When 2H-SnS₂ (under 1.5 GPa) is calculated with DFT-LDA, the lowest ω_opt(Γ) (< 0 if imaginary) is 210.7 cm^-1.
When B2 MgSc is calculated with r²SCAN, the bulk modulus is 52 GPa.
We ran GGA-PBEsol on the Zn-In compound ZnIn₂ [Fm3̄m] (remark: doubtful) and found that its intrinsic resistivity at 300 K is 8 μΩ·cm.
We ran GGA-PBEsol on B2 YAu [Pm-3m] and found that its formation energy from the elements is -0.9 eV per atom.
When In₂NSb [R3m] is calculated with GGA-PBEsol, the DOS within ~0.2 eV of E_F is 0.378 states/eV per atom, the ħω_p (directional average) is 4.013 eV, the Drude ħω_p (ab-plane component) is 4.431 eV, the ħω_p,c is 3.011 eV, the mean ρ_0 × λ over crystal directions is 20.08 10⁻¹⁶ Ω m² and the ρ_0λ within the basal plane is 17.26 10⁻¹⁶ Ω m².
In the lab, unstrained Ti2AlN (MAX phase, P63/mmc) shows a band gap of 0 eV (a metal, no gap). We ran AM05 on Ti2AlN [P63/mmc] (-3% biaxial strain in the (0001) plane) and found that its calculated band gap is 0.0 eV.
When the Ba-Rh compound BaRh₂ [Fd3̄m] (in the unit cell of SrRh₂) is calculated with GGA-PBEsol, the mean NN distance is 2.853 Å and the average distance from the Ba site to its 16 nearest neighbors is 3.198 Å.
We ran r²SCAN on the calcium ruthenium phosphide CaRu₂P₂ [I4/mmm] and found that its product of resistivity and electron mean free path along the c direction is 14.43 10⁻¹⁶ Ω m².
We ran PET-OMAD-S (machine-learned potential) on the Ti-Ag compound Ti₂Ag [I4/mmm] (ε_biax = +1.5% in the (001) plane) and found that its strain energy per atom is 1.421 meV/atom and its half-trace of the in-plane stress tensor (compression negative) is 0.801 GPa.
When the platinum silicide Pt₂Si [I4/mmm] (ε_biax = +3% in the (001) plane) is calculated with PET-MAD-S 1.6 (machine-learned potential), the lowest ω_opt(Γ) (< 0 if imaginary) is 127.2 cm^-1.
When Ge₅Si [P3m1] (ε_biax = +2.25% in the (112̄0) plane) is calculated with GFN1-xTB (tight binding), the strain energy per atom is 9.669 meV/atom and the half-trace of the in-plane stress tensor (compression negative) is 2.737 GPa.
We ran PET-OMat-S (machine-learned potential) on IrAl3 [P63/mmc] and found that its atomic volume is 16 Å^3/atom.
We ran GGA-PBEsol on the Al-Cu compound AlCu₃ [P6̄m2] (in the unit cell of NiCu₃) and found that its ρ_0λ within the basal plane is 9.059 10⁻¹⁶ Ω m² and its product of resistivity and electron mean free path along the c direction is 8.906 10⁻¹⁶ Ω m².
When Al₄PN₃ [R3m] is calculated with GGA-PBEsol (remark: without LO-TO splitting), the highest Γ-point phonon frequency is 728 cm^-1.
We ran MACE-MPA-0 (machine-learned potential) on MgCN2 [R-3m] (+2.4% biaxial strain in the (0001) plane) and found that its atomic volume is 12 Å^3/atom.
Experiment gives unstrained AlSb (ZnS type, F-43m) an electron mobility of 200 cm²/(V s) and a hole mobility of 420 cm²/(V s). When the aluminum antimonide AlSb (-3% strain applied along the [110] axis) is calculated with PBEsol on HSE06 bands+SOC, the electron mobility (directional average, 300 K) is 405.0 cm2/V·s, the μ_n (∥ stress, 300 K) is 330.5 cm2/V·s, the mean electron mobility transverse to the applied stress at 300 K is 442.2 cm2/V·s, the direction-averaged hole drift mobility at 300 K is 1056 cm2/V·s, the hole mobility along the stress direction at 300 K is 2020 cm2/V·s and the average hole mobility perpendicular to the stress at 300 K is 574.3 cm2/V·s.
Experimentally, In2Au (Fm-3m) at ambient pressure has a density of 10.3 g/cm³. Experimentally, In2Au (fluorite type, Fm-3m) at ambient pressure has a = 6.515 Å. We ran GGA-PBEsol on fluorite-type In₂Au (under 2 GPa) and found that its cell parameter a is 6.470 Å, its crystal density is 10.46 g/cc, its mean NN distance is 2.802 Å, its minimum first-shell coordination distance d_min of In is 2.802 Å, its longest In bond length in the first coordination shell is 2.802 Å and its relative change in volume ΔV/V_0 is -2.443 %.
In the lab, unstrained SnO2 (P42/mnm) shows a band gap of 3.6 eV (bulk). When rutile SnO₂ [P4₂/mnm] (ε_biax = -1% in the (001) plane) is calculated with GGA-PBE, the calculated band gap is 0.9 eV.
When rocksalt YSb (in the unit cell of LaSb) is calculated with GGA-PBE, the DOS within ~0.2 eV of E_F is 0.128 states/eV per atom.
We ran GGA-PBE on β-Mg₃As₂ and found that its elastic stiffness constant C33 is 90.39 GPa, its elastic stiffness constant C44 is 23.39 GPa, its VRH Poisson's ratio is 0.313, its polycrystalline longitudinal sound velocity is 4.947 km/s, its polycrystalline shear wave velocity is 2.581 km/s and its elastic Debye temperature θ_D is 308.8 K.
When the lithium aluminum gallium telluride Li₂AlGaTe₄ [I4̄] is calculated with DFT-LDA, the formation energy from the elements is -0.6 eV per atom.
We ran GGA-PBEsol on fluorite-type LuH2 [Fm-3m] and found that its bulk modulus is 98 GPa.
We ran RPBE on the titanium molybdenum nitride TiMoN [P3m1] and found that its atomic volume is 13 Å^3/atom.
We ran PET-OMat-S (machine-learned potential) on Ca₃GeP [Pm3̄m] and found that its atomic volume is 31 Å^3/atom.
We ran mBJ on TiSi₂C₃ [P3m1] (ε_biax = -0.75% in the (0001) plane) and found that its calculated lowest direct bandgap is 1.633 eV.
When Ba₂Cl₃F [Pn3̄m] is calculated with DFT-LDA, the electron band mass is 0.46 m0.
We ran HSE on the cesium lead chloride Cs₂PbCl₆ [Fm3̄m] (+2.4% biaxial strain parallel to (001), zero out-of-plane strain) and found that its calculated band gap is 2.6 eV.
When YSc2GaN4 [Cmmm] is calculated with PBE0, the calculated band gap is 2.3 eV.
We ran r²SCAN on the Ru-Cu-Al compound RuCu₂Al [P3̄m1] and found that its DOS within ~0.2 eV of E_F is 0.783 states/eV per atom, its shear modulus (VRH average) is 73.31 GPa, its VRH Young's modulus is 193.5 GPa, its elastic stiffness constant C11 is 288.3 GPa, its elastic stiffness constant C12 is 163.2 GPa and its elastic stiffness constant C13 is 93.28 GPa.
Experimentally, LaCu2 (P6/mmm) at ambient pressure has a = 4.346, c = 3.807 Å (diffraction). When LaCu2 [P6/mmm] (at 10 GPa) is calculated with GGA-PBEsol, the cell parameter a is 4.193 Å, the c lattice constant is 3.482 Å, the crystal density is 8.330 g/cc, the mean NN distance is 2.608 Å, the minimum first-shell coordination distance d_min of Cu is 2.421 Å and the longest Cu bond length in the first coordination shell is 2.421 Å.
We ran DFT-LDA on Ga₂InPSb₂ [I4̄m2] and found that its formation energy from the elements is -0.1 eV per atom.
When the Ru-Ag-Pt compound RuAgPt₂ [P3m1] is calculated with r²SCAN, the formation energy from the elements is 0.2 eV per atom.